Simulation summary

Boltzmann equation in r²SCAN+rVV10 predicts that InGeTe in R-3m has a fractional contribution of intermode tunnelling to κph at T = 300 K from the phonon Boltzmann equation in r2SCAN of 0.30 % and a mean fractional phonon linewidth ⟨Γ/ω⟩ at T = 300 K from vdW-corrected r²SCAN of 0.6 %.
As measured, SiO2 (P42/mnm) has a thermal conductivity of 80 W/(m K) (single crystal, 295 K, time-domain thermoreflectance). Boltzmann equation in r²SCAN gives rutile-type SiO2 a fractional contribution of intermode tunnelling to κph at T = 300 K from the phonon Boltzmann equation in r2SCAN of 0.00 %, a ratio of maximum to minimum directional lattice thermal conductivity at 300 K from the Boltzmann transport equation with the r2SCAN functional of 1.81, a lowest directional κL at 300 K (r2SCAN, phonon BTE) of 66.15 W/m-K, a ⟨Γ/ω⟩ (phonon BTE, r2SCAN, 300 K) of 0.50 % and a κl,avg (300 K, phonon BTE, r2SCAN) of 83.97 W/m-K.
Boltzmann equation in r²SCAN gives Zn2SiS4 in I-42m a fractional contribution of intermode tunnelling to κph at T = 300 K from the phonon Boltzmann equation in r2SCAN of 0.74 %, a ratio of maximum to minimum directional lattice thermal conductivity at 300 K from the Boltzmann transport equation with the r2SCAN functional of 1.38, a lowest directional κL at 300 K (r2SCAN, phonon BTE) of 11.87 W/m-K, a ⟨Γ/ω⟩ (phonon BTE, r2SCAN, 300 K) of 1.56 % and a κl,avg (300 K, phonon BTE, r2SCAN) of 13.38 W/m-K.
Boltzmann equation in r²SCAN gives PdIn2 in Fm-3m a fractional contribution of intermode tunnelling to κph at T = 300 K from the phonon Boltzmann equation in r2SCAN of 1.72 % and a ⟨Γ/ω⟩ (phonon BTE, r2SCAN, 300 K) of 2.61 %.
Boltzmann equation in r²SCAN predicts that Ga2Si2O7 in P21/c has a fractional contribution of intermode tunnelling to κph at T = 300 K from the phonon Boltzmann equation in r2SCAN of 3.67 %, a ratio of maximum to minimum directional lattice thermal conductivity at 300 K from the Boltzmann transport equation with the r2SCAN functional of 1.32, a r2SCAN phonon thermal conductivity κph in the direction of poorest heat conduction at 300 K of 8.68 W/m-K, a ⟨Γ/ω⟩ (phonon BTE, r2SCAN, 300 K) of 1.48 % and a κl,avg (300 K, phonon BTE, r2SCAN) of 10.19 W/m-K.
Boltzmann equation in r²SCAN gives zinc-blende Ge0.5Si0.5 a fractional contribution of intermode tunnelling to κph at T = 300 K from the phonon Boltzmann equation in r2SCAN of 0.23 %, a ratio of maximum to minimum directional lattice thermal conductivity at 300 K from the Boltzmann transport equation with the r2SCAN functional of 1.00, a lowest directional κL at 300 K (r2SCAN, phonon BTE) of 135.15 W/m-K, a ⟨Γ/ω⟩ (phonon BTE, r2SCAN, 300 K) of 0.16 %, a κl,avg (300 K, phonon BTE, r2SCAN) of 135.15 W/m-K and a r²SCAN κl,avg at T = 300 K and grain size d = 20 nm of 10.39 W/m-K.
Boltzmann equation in r²SCAN predicts that the scandium gallium oxide Sc3GaO6 in R-3, No. 148 has a fractional contribution of intermode tunnelling to κph at T = 300 K from the phonon Boltzmann equation in r2SCAN of 6.36 %, a ratio of maximum to minimum directional lattice thermal conductivity at 300 K from the Boltzmann transport equation with the r2SCAN functional of 1.09, a lowest directional κL at 300 K (r2SCAN, phonon BTE) of 12.03 W/m-K, a mode-averaged phonon linewidth normalized by frequency at 300 K with the r2SCAN meta-GGA of 1.5 % and a κl,avg (300 K, phonon BTE, r2SCAN) of 12.73 W/m-K.
Boltzmann equation in r²SCAN+D4 gives Ge4SeS3 in P-1 a fractional contribution of intermode tunnelling to κph at T = 300 K from the phonon Boltzmann equation in r2SCAN of 4.00 %, a κl,avg (300 K, phonon BTE, r2SCAN) of 3.98 W/m-K, a mean fractional phonon linewidth ⟨Γ/ω⟩ at T = 300 K from vdW-corrected r²SCAN of 1.2 %, a lowest directional κL at 300 K (r2SCAN, phonon BTE) of 1.12 W/m-K and a lattice thermal conductivity anisotropy κ_max/κ_min at 300 K (dispersion-corrected r2SCAN) of 6.7.